δ-B2H8Mg, +1% biaxial strain parallel to (100), zero out-of-plane strain by optB86b-vdW → directionally averaged hole effective mass (harmonic mean) 1.887 m_e
InB5N6 (space group P-62m) by GFN1-xTB (tight binding) (remark: doubtful: it relaxed to a cell whose proportions differ from the given one's by over 8%) → directionally averaged hole effective mass (harmonic mean) 1.202 m_e
O6Pb2ScV (space group Amm2) by LDA+U → directionally averaged hole effective mass (harmonic mean) 0.488 m_e
ordered CuGa0.5Al0.5O2 (space group C2/m) by DFT-PBE (remark: doubtful) → directionally averaged hole effective mass (harmonic mean) 1.676 m_e, Poisson's ratio from the Hill-averaged bulk and shear moduli 0.313, longitudinal wave velocity of the polycrystalline aggregate 6.707 km s⁻¹
Ba3Sn2O7 (space group I4/mmm) by DFT-PBEsol (remark: doubtful) → directionally averaged hole effective mass (harmonic mean) 2.092 m_e
Sc5InN6 (space group P2/m), +2% uniaxial strain along [010], other dimensions held by DFT-r2SCAN → directionally averaged hole effective mass (harmonic mean) 0.476 m_e, energy difference ΔE with respect to the unstrained lattice 5.979 meV per atom, σ (uniaxial, tension positive) 8.093 GPa
hexagonal zinc monosulfide, -2.4% [11-20] uniaxial strain by PBEsol+D3(BJ) → directionally averaged hole effective mass (harmonic mean) 0.453 m_e, energy difference ΔE with respect to the unstrained lattice 3.123 meV per atom, σ (uniaxial, tension positive) -2.275 GPa; vs measured: unstrained ZnS (P63mc): hole mass 1.4 m_e (along c, top)
CaO6PbSn2 (space group Amm2) by DFT-PBE (remark: doubtful) → directionally averaged hole effective mass (harmonic mean) 1.214 m_e
ordered W0.25Mo0.75S2 (space group P-6m2) by DFT (LDA) → directionally averaged hole effective mass (harmonic mean) 0.699 m_e
ordered AlP0.25As0.75 (space group Pmm2), (001) plane strained biaxially by -2.4% by PBEsol+D3(BJ) (remark: doubtful) → directionally averaged hole effective mass (harmonic mean) 0.400 m_e
LaScO3 (space group P3m1) by DFT-PBE → directionally averaged hole effective mass (harmonic mean) 1.931 m_e
CO6Si2 (space group C2) by PBE+D3 → directionally averaged hole effective mass (harmonic mean) 2.712 m_e
silver tantalate (space group R-3c), -1.5% [0001] uniaxial strain by DFT (LDA) → directionally averaged hole effective mass (harmonic mean) 1.937 m_e, energy difference ΔE with respect to the unstrained lattice 1.422 meV per atom, σ (uniaxial, tension positive) -2.562 GPa
C4PbSi3 (space group Cm), at the lattice parameters of SnSi3C4 by GFN1-xTB (tight binding) (remark: doubtful) → directionally averaged hole effective mass (harmonic mean) 2.436 m_e
K2HfF6 (space group C2/c), -1% biaxial strain in the (001) plane by DFT-PBEsol (remark: doubtful) → directionally averaged hole effective mass (harmonic mean) 7.370 m_e
O6PbPt2Sr (space group P-6m2) by LAK (remark: doubtful) → directionally averaged hole effective mass (harmonic mean) 2.235 m_e
ordered Hf0.5Zr0.5O2 (space group Pc), (100) plane strained biaxially by +1% by DFT-PBEsol → directionally averaged hole effective mass (harmonic mean) 2.598 m_e, energy difference ΔE with respect to the unstrained lattice 2.679 meV per atom, average in-plane stress (tensile positive) 3.737 GPa
AlScO3 (space group P3m1) by DFT-PBEsol (remark: doubtful) → directionally averaged hole effective mass (harmonic mean) 4.000 m_e
defect chalcopyrite CdAl2S4 (space group I-4) by DFT-PBEsol (remark: doubtful) → directionally averaged hole effective mass (harmonic mean) 1.419 m_e
HfTi3O8 (space group Cm), +2% biaxial strain in the (100) plane by DFT-PBE → directionally averaged hole effective mass (harmonic mean) 1.341 m_e
GeO5SrTi (space group P2_1/c), (001) plane strained biaxially by +1.2% by DFT-PBEsol (remark: doubtful) → directionally averaged hole effective mass (harmonic mean) 2.662 m_e
antimony sesquioxide (space group P-3m1) by DFT-r2SCAN → directionally averaged hole effective mass (harmonic mean) 0.799 m_e
Na2CO3 (space group P63/mmc), +3% biaxial strain in the (0001) plane by DFT-PBE (remark: doubtful) → directionally averaged hole effective mass (harmonic mean) 2.326 m_e
ordered SrHf0.5Ti0.5O3 (space group Amm2), +2.4% [100] uniaxial strain by DFT-PBEsol (remark: doubtful) → directionally averaged hole effective mass (harmonic mean) 1.471 m_e